Computed values

With PBE+D3(BJ), we obtain for Pt3SSe5 (P3m1) a volume of 19.3 Å³/atom.

With PW91, we obtain for delafossite PdCoO2 (uniaxial strain ε = -0.5% along [11-20]) a computed Eg of 0.00 eV. Experimentally, unstrained PdCoO2 (delafossite, R-3m) has a band gap of 0 eV (metallic, no gap).